Calculated properties

Formula, Space group, Case, Functional, Remark, Result, experiment
calcite CCaO3, "R-3c, #167", -, PET-OMAD-S (machine-learned potential), -, "average κL at 300 K 3.079 W m⁻¹ K⁻¹; κL (⊥ c, 300 K) 3.055 W m⁻¹ K⁻¹; c-axis lattice thermal conductivity at 300 K 3.127 W m⁻¹ K⁻¹; mean phonon thermal conductivity κph at 300 K, excluding phonon-isotope scattering 3.094 W m⁻¹ K⁻¹", "thermal conductivity = 3.59 W/(m K) (calcite), thermal conductivity = 4.6 W/(m K) (calcite, single crystal, in the basal plane, 273 K), thermal conductivity = 5.4 W/(m K) (calcite, single crystal, along c, 273 K)"
zinc-blende CdS, "F-43m, #216", at a pressure of 2 GPa, PET-MAD-S 1.6 (machine-learned potential), -, "average κL at 300 K 10.68 W m⁻¹ K⁻¹; mean phonon thermal conductivity κph at 300 K, excluding phonon-isotope scattering 11.14 W m⁻¹ K⁻¹", "CdS (P63mc) at ambient pressure: thermal conductivity = 20 W/(m K) (283 K, handbook value)"
wurtzite MgSe, "P6_3mc, #186", ε_biax = -2% in the (0001) plane, PET-OMat-S+D3(BJ) (machine-learned potential), -, "average κL at 300 K 13.79 W m⁻¹ K⁻¹; κL (⊥ c, 300 K) 12.86 W m⁻¹ K⁻¹; c-axis lattice thermal conductivity at 300 K 15.66 W m⁻¹ K⁻¹; mean phonon thermal conductivity κph at 300 K, excluding phonon-isotope scattering 14.61 W m⁻¹ K⁻¹", -
GaP, -, ε_biax = -0.8% in the (001) plane, GGA-PBEsol, -, "average κL at 300 K 110.8 W m⁻¹ K⁻¹; κL (⊥ c, 300 K) 109.9 W m⁻¹ K⁻¹; c-axis lattice thermal conductivity at 300 K 112.8 W m⁻¹ K⁻¹; mean phonon thermal conductivity κph at 300 K, excluding phonon-isotope scattering 124.4 W m⁻¹ K⁻¹", "GaP (F-43m): thermal conductivity = 110 W/(m K) (298 K, undoped); unstrained GaP (F-43m): thermal conductivity = 0.8 W/(cm K); unstrained GaP (zincblende, F-43m): thermal conductivity = 0.8 W/(cm K) (300 K)"
Mg2SSe, "P3m1, #156", -, PET-OMat-S (machine-learned potential), -, "average κL at 300 K 15.34 W m⁻¹ K⁻¹; κL (⊥ c, 300 K) 16.50 W m⁻¹ K⁻¹; c-axis lattice thermal conductivity at 300 K 13.01 W m⁻¹ K⁻¹; mean phonon thermal conductivity κph at 300 K, excluding phonon-isotope scattering 16.22 W m⁻¹ K⁻¹", -
B1 ClLi, -, at a pressure of 6 GPa, PET-MAD-S 1.6+D3(BJ) (machine-learned potential), -, "average κL at 300 K 10.68 W m⁻¹ K⁻¹; mean phonon thermal conductivity κph at 300 K, excluding phonon-isotope scattering 11.21 W m⁻¹ K⁻¹", -
BGaPSb, "P3m1, #156", -, PET-OMAD-S (machine-learned potential), doubtful, "average κL at 300 K 50.12 W m⁻¹ K⁻¹; κL (⊥ c, 300 K) 56.28 W m⁻¹ K⁻¹; c-axis lattice thermal conductivity at 300 K 37.81 W m⁻¹ K⁻¹; mean phonon thermal conductivity κph at 300 K, excluding phonon-isotope scattering 52.38 W m⁻¹ K⁻¹", -
antifluorite Na2Te, -, ε_biax = -1.6% in the (001) plane, PET-OMat-S (machine-learned potential), -, "average κL at 300 K 3.293 W m⁻¹ K⁻¹; κL (⊥ c, 300 K) 3.236 W m⁻¹ K⁻¹; c-axis lattice thermal conductivity at 300 K 3.409 W m⁻¹ K⁻¹; mean phonon thermal conductivity κph at 300 K, excluding phonon-isotope scattering 3.322 W m⁻¹ K⁻¹", -